First-principles data

* manganese(VI) oxide in P2/c, No. 13: DFT-PBEsol volume 10.0 A^3/atom
* VPd5Te in P4/mmm: DFT (r2SCAN) volume 16.9 A^3/atom
* ScV₆O₈ in I4̄2m, No. 121: DFT (r2SCAN) volume 10.2 A^3/atom
* Ca₂Ag₂SiO₅ in P4/nbm, No. 125: DFT (r2SCAN) volume 14.1 A^3/atom
* GaHfSbO₆ in P2₁2₁2, No. 18: r2SCAN+rVV10 volume 11.0 A^3/atom
* Ba3FeTiN4 in C2/c: DFT (r2SCAN) volume 19.7 A^3/atom
* FeSn₂Ge in Cmcm, No. 63: DFT (r2SCAN) volume 25.0 A^3/atom
* NiCoScF₇ in P2₁/c, No. 14: r2SCAN+U volume 11.1 A^3/atom
* V(AsO₃)(O₂) in Cc, No. 9: DFT (r2SCAN) volume 15.8 A^3/atom; vs observed: V(AsO3)(O2) (P21/c): volume = 11.92 Å³/atom (298 K, diffraction)
* molybdenum triselenide in P2, No. 3: r2SCAN+rVV10 volume 26.3 A^3/atom
* Cs₃AuIn₆ in Pm3̄m, No. 221: DFT (r2SCAN) volume 38.9 A^3/atom
* CrZn3P4 in P21/c: r2SCAN+rVV10 volume 16.2 A^3/atom
* BiAl₂O₅ in P4/mmm, No. 123: r2SCAN+rVV10 volume 12.5 A^3/atom
* Pd₂S in P2₁2₁2, No. 18: r2SCAN+rVV10 volume 16.7 A^3/atom
* W₃Mn₂C in P4₁32, No. 213: DFT (r2SCAN) volume 13.3 A^3/atom
* Cu₁₁O₅ in P1̄, No. 2: DFT (r2SCAN) volume 11.4 A^3/atom
* Cu₂MnTiO₆ in P2/m, No. 10: r2SCAN+U volume 10.2 A^3/atom
* Gd₄Mo₄O₁₁ in Pbam, No. 55: r2SCAN+U volume 13.6 A^3/atom; vs observed: volume = 12.93 Å³/atom (293 K, diffraction)
* AgTiIO₆ in P312, No. 149: r2SCAN+rVV10 volume 12.8 A^3/atom
* CaCd₇Al₄As₄S₈ in R3m, No. 160: r2SCAN+rVV10 volume 24.4 A^3/atom
* trimolybdenum silicide in I4/mcm, No. 140: DFT (r2SCAN) volume 15.0 A^3/atom; vs observed: Mo3Si (Pm-3n): volume = 14.61 Å³/atom (diffraction)
* Zr₃PtB₃ in R3̄m, No. 166: DFT (r2SCAN) volume 14.1 A^3/atom
* LiCaP in Pnma, No. 62: DFT (r2SCAN) volume 19.0 A^3/atom
* ordered Mg₀.₆Zn₀.₄O in I4/mmm, No. 139: DFT (r2SCAN) volume 12.1 A^3/atom